* Mg3Pt3SbSn (Pmm2): PBEsol heat of formation -0.40 eV atom⁻¹
* SbTiO3 (P4mm): rev-vdW-DF2 (remark: not the ground state) heat of formation -2.17 eV atom⁻¹
* fcc Pt, under biaxial strain of -0.8% in the (001) plane: GFN1-xTB (tight binding) volume per atom 17.2 Å³/atom [experimental value: unstrained Pt (Fm-3m): volume 15.08 Å³/atom (diffraction)]
* Na2O3Si (Cmc2_1), under biaxial strain of +1% in the (010) plane: WC calculated Eg (direct) 4.205 eV
* SnPb2S3 (I4/mmm), -1.5% uniaxial strain along [001]: SCAN energy relative to the unstrained structure 2.795 meV/atom, longitudinal stress in uniaxial tension (+) or compression (−) -2.326 GPa
* H2V (Fm-3m), in the unit cell of TiH2: PBE magnetization M 0.00 μB per atom
* NiSi3TiZr (Amm2): PBE volume per atom 15.3 Å³/atom
* FeNiO2 (R-3m): PBE (remark: doubtful) density of states within about 0.4 eV of the Fermi energy 1.431 states/eV per atom, spin polarization around the Fermi energy -36.59 %
* In2Pb (Fm-3m): PBEsol volume per atom 31.8 Å³/atom
* Li8HfO6 (R-3), +0.8% biaxial strain in the (0001) plane: PBEsol volume per atom 8.9 Å³/atom
* Al8As3P2Sb3 (P3m1), uniaxial strain ε = +1.2% along [0001]: PBE energy relative to the unstrained structure 1.307 meV/atom, longitudinal stress in uniaxial tension (+) or compression (−) 1.422 GPa
* LaO8Ta2Y (C2): MACE-MPA-0+D3(BJ) (machine-learned potential) lowest zone-centre optic mode frequency (negative when imaginary) 104.1 1/cm
* NbO5Ta (Pm), under biaxial strain of +1.6% in the (001) plane: r2SCAN (remark: doubtful) hole eff. mass (directional harmonic avg.) 2.182 m₀
* Al3As2Sb (Cm): r2SCAN volume per atom 25.0 Å³/atom
* 3R-MoSSe (R3m), +2% uniaxial strain along [11-20]: SevenNet-l3i5+D3(BJ) (machine-learned potential) (remark: without LO-TO splitting) highest phonon wavenumber at q = 0 (without LO–TO splitting) 414 1/cm [experimental value: MoSSe (Janus 2H-type monolayer, P3m1): highest zone-centre phonon 441 cm⁻¹ (monolayer, 298 K, Raman)]
* AlIn2N3 (Imm2): PBEsol (remark: doubtful) hole eff. mass (directional harmonic avg.) 0.210 m₀
* MgCdIn4O8 (F-43m), -3% uniaxial strain along [110]: HSE06@PBE calculated bandgap 2.88 eV
* orthorhombic CrO4V (Cmcm), uniaxial strain ε = -1% along [001]: SCAN magnetization M 0.50 μB per atom
* La4O9Y2 (C2/m), under biaxial strain of +1% in the (001) plane: PBE lattice parameter along the a axis 14.04 Å, cell length b 3.901 Å, unit-cell edge length c 8.928 Å, calculated density 6.141 g cm⁻³, mean distance to the closest neighbouring atom 2.323 Å, minimum distance from La to its nearest neighbors 2.352 Å
* Hf2O8SiW (P3m1), at 8 GPa: r2SCAN density of states within about 0.4 eV of the Fermi energy 0.351 states/eV per atom
* CdCo3N (Pm-3m), without spin polarization: r2SCAN density of states within about 0.4 eV of the Fermi energy 1.229 states/eV per atom
* Nb2SSe7W2 (Pm), under biaxial strain of -2% in the (001) plane: PBE+D3(BJ) density of states within about 0.4 eV of the Fermi energy 0.462 states/eV per atom, energy relative to the unstrained structure 11.74 meV/atom, average in-plane stress (tensile positive) -4.709 GPa
* GeHf2O8Zr (Amm2): PBE (remark: doubtful: it includes the strain energy of another functional's geometry) heat of formation -2.91 eV atom⁻¹
* SiO2 (Pna21), +1.2% uniaxial strain along [001]: Tersoff (force field) volume per atom 15.8 Å³/atom [experimental value: unstrained SiO2 (P3221): volume 12.54 Å³/atom (diffraction)]
* As2In3Sb (Cm): LDA (remark: doubtful: it includes the strain energy of another functional's geometry) heat of formation -0.12 eV atom⁻¹
* Ge3S5Sn2 (C2/m): PBE heat of formation -0.29 eV atom⁻¹
* Ga4P2AsSb (Cm): LDA (remark: doubtful: the gap is so narrow that the bands may be inverted) hole eff. mass (directional harmonic avg.) 0.097 m₀
* Ge3N8Si3 (Pm): PBE minimum distance from Ge to its nearest neighbors 1.823 Å, longest Ge bond length in the first coordination shell 1.870 Å
* Ge2Pd3PtSi2 (Pm), at 2 GPa: PBEsol density of states within about 0.2 eV of the Fermi energy 0.237 states/eV per atom
* PbSn (P2/c): rSCAN density of states within about 0.2 eV of the Fermi energy 0.534 states/eV per atom, average band velocity magnitude at EF 10.12 10⁵ m/s
* BaGd (Pm-3m): r2SCAN average band velocity magnitude at EF 4.007 10⁵ m/s, maximum site-projected spin moment 7.035 Bohr magnetons
* CsCl-type CsH (Pm-3m): PW91 volume per atom 28.1 Å³/atom [experimental value: CsH (Fm-3m): volume 32.40 Å³/atom (diffraction)]